## CsAuO (I4/mmm)
CAM-B3LYP results
mean atomic volume: 28.2 Å3/atom
measured: volume = 26.54 Å³/atom (diffraction)

## Sc$_{8}$Ru$_{6}$CoRh (Cmmm), uniaxially strained by +1.5% along [010]
r2SCAN results
calculated bandgap: 0.00 eV

## MnFe$_{2}$Si (P4/mmm), ferromagnetic alignment
r²SCAN-L results
calculated bandgap: 0.00 eV

## ordered Sr$_{2}$Sn$_{0.75}$Ge$_{0.25}$P$_{2}$ (P1), at the lattice parameters of Ba$_{8}$Sn$_{3}$GeP$_{8}$
HSE06 results
calculated bandgap: 0.98 eV

## SrPt$_{2}$P$_{2}$ (I4/mmm)
PBEsol results
near-Fermi-level density of states (DOS, window half-width ≈ 0.2 eV): 0.383 states/eV per atom

## MoCr$_{3}$Al$_{2}$C$_{2}$ (P3m1)
r2SCAN results
crystallographic density D$_{x}$: 5.951 g cm⁻³
nearest-neighbor distance averaged over all atoms: 2.149 Å
length of lattice vector a: 2.875 Å
unit-cell parameter c: 12.86 Å
⟨d⟩ from the Mo site to its 3 NNs: 2.106 Å

## AuRh$_{7}$ (Fm$\bar{3}$m), uniaxially strained by -1.2% along [110]
GFN1-xTB (tight binding) results
total energy per atom referenced to zero strain: 0.873 meV/atom
applied uniaxial stress (σ > 0 for tension): -1.950 GPa

## Fe4Pt3Mn (Pmmm)
r²SCAN+rVV10 results
near-Fermi-level density of states (DOS, window half-width ≈ 0.2 eV): 0.573 states/eV per atom
spin polarisation in the vicinity of the Fermi level: -47.20 %
highest spin moment of any atom: 3.824 Bohr magnetons